Computed values

defect chalcopyrite cadmium indium telluride; r2SCAN+D3; V/N 35.4 Å3/atom; vs experimental value: volume 34.10 Å³/atom (diffraction)
CdCl2-type nickel dichloride (R$\bar{3}$m); vdW-DF3-opt2; calculated bandgap 1.04 eV; vs experimental value: band gap 4.7 eV
Ruddlesden-Popper strontium orthotitanate (I4/mmm); vdW-DF-cx (remark: without LO-TO splitting); maximum zone-center phonon frequency (no LO-TO splitting) 556 cm-1; vs experimental value: highest zone-centre phonon 578 cm⁻¹ (powder, Raman)
cubic CaZrO3 (Pm-3m); r2SCANh; lattice constant a 4.104 Å; vs experimental value: a = 4.02 Å (diffraction)
PdPb2 (I4/mcm); MS2; ΔH$_{f}$ -0.21 eV atom⁻¹
RbSc(SeO$_{3}$)$_{2}$ (P6$_{3}$mc), with r2SCAN cell and atomic positions; QSGW with the vertex; calculated bandgap 8.08 eV; vs experimental value: optical gap 4.9 eV (298 K, UV-vis diffuse reflectance)
barium manganese arsenide (I4/mmm); PBEsol (remark: in its own antiferromagnetic order); net magnetization 0.00 μB/atom
full-Heusler Co$_{2}$MnSn; rev-vdW-DF2; V/N 13.2 Å3/atom; vs experimental value: volume 13.57 Å³/atom (diffraction)
gadolinium vanadate (I4$_{1}$/amd); PBE+U; shear modulus (isotropic average) 44.9 GPa; Young's modulus (isotropic average) 120 GPa; Poisson coefficient ν in the isotropic approximation 0.333; C11 209 GPa; C12 41.0 GPa; C13 78.7 GPa
A15 V$_{3}$Sn; r2SCAN; lattice constant a 5.035 Å; vs experimental value: a = 4.958 Å (diffraction)
trigonal antimony triiodide; BLYP (remark: it relaxed far from the starting structure); ΔH$_{f}$ -0.37 eV atom⁻¹; vs experimental value: formation enthalpy -100.5 kJ/mol (298 K)
perovskite europium titanium oxide (Pm$\bar{3}$m); rVV10 (remark: in its own antiferromagnetic order); net magnetization 0.00 μB/atom; vs experimental value: EuTiO3 (I4/mcm): saturation moment per atom 1.386 μB (powder, in a saturating field, 1.3 K, saturation magnetisation above 1.4 T)
perovskite potassium cobalt trifluoride; r2SCAN; V/N 13.3 Å3/atom; vs experimental value: volume 13.49 Å³/atom (diffraction)
seligmannite PbCuAsS$_{3}$; MS2; lattice constant a 7.615 Å; b lattice parameter 8.063 Å; unit-cell parameter c 8.765 Å; vs experimental value: a = 7.636, b = 8.081, c = 8.747 Å (diffraction, on the paper's own axes)
molybdenum diiodide (Cmce); r2SCAN, corrected for spin-orbit coupling; calculated bandgap 1.79 eV
pyrite-type platinum diarsenide; LDA; ΔH$_{f}$ -0.57 eV atom⁻¹; vs experimental value: formation enthalpy -175.7 kJ/mol (powder, 298 K, torsion effusion decomposition pressures)